DFT results

- BaCu$_2$S$_3$Sr in No. 11: the learned potential PET-MAD, at its own relaxed structure and not DFT's volume in a learned potential, at its own relaxed structure 23.23 Å³ per atom, formation energy in a learned potential, at its own relaxed structures -1.450 eV per atom, energy above rivals in a learned potential, at its own relaxed structures 73 meV per atom
- Ge$_3$InN$_5$ in No. 11: the learned potential PET-MAD, at its own relaxed structure and not DFT's volume in a learned potential, at its own relaxed structure 13.94 Å³ per atom, formation energy in a learned potential, at its own relaxed structures -0.020 eV per atom, energy above rivals in a learned potential, at its own relaxed structures 123 meV per atom
- CaMnO$_4$Se in No. 14: the learned potential PET-OMATPES, at its own relaxed structure and not DFT's volume in a learned potential, at its own relaxed structure 14.80 Å³ per atom, formation energy in a learned potential, at its own relaxed structures -1.860 eV per atom, energy above rivals in a learned potential, at its own relaxed structures 243 meV per atom
- VTeF in Pmmn: the learned potential PET-OMat, at its own relaxed structure and not DFT's volume in a learned potential, at its own relaxed structure 23.21 Å³ per atom
- BNiTe$_3$ in No. 148: the learned potential PET-OMATPES, at its own relaxed structure and not DFT's volume in a learned potential, at its own relaxed structure 23.45 Å³ per atom, formation energy in a learned potential, at its own relaxed structures -0.045 eV per atom, energy above rivals in a learned potential, at its own relaxed structures 98 meV per atom
- Ta2V in Cmmm: the learned potential PET-OMATPES, at its own relaxed structure and not DFT's volume in a learned potential, at its own relaxed structure 16.79 Å³ per atom, formation energy in a learned potential, at its own relaxed structures 0.017 eV per atom, energy above rivals in a learned potential, at its own relaxed structures 78 meV per atom
- Zr3N4 in Pnma: the learned potential PET-MAD, at its own relaxed structure and not DFT's volume in a learned potential, at its own relaxed structure 11.85 Å³ per atom, formation energy in a learned potential, at its own relaxed structures -1.760 eV per atom, energy above rivals in a learned potential, at its own relaxed structures 64 meV per atom [measured: Zr3N4 (I-43d): volume 10.94 Å³/atom (diffraction)]
- O$_7$Sb$_2$Sr$_2$ in No. 36: the learned potential PET-MAD, at its own relaxed structure and not DFT's volume in a learned potential, at its own relaxed structure 14.01 Å³ per atom, formation energy in a learned potential, at its own relaxed structures -2.207 eV per atom, energy above rivals in a learned potential, at its own relaxed structures 119 meV per atom
- In$_2$RuSe$_4$ in No. 164: the learned potential PET-MAD, at its own relaxed structure and not DFT's volume in a learned potential, at its own relaxed structure 25.99 Å³ per atom, formation energy in a learned potential, at its own relaxed structures -0.526 eV per atom, energy above rivals in a learned potential, at its own relaxed structures 94 meV per atom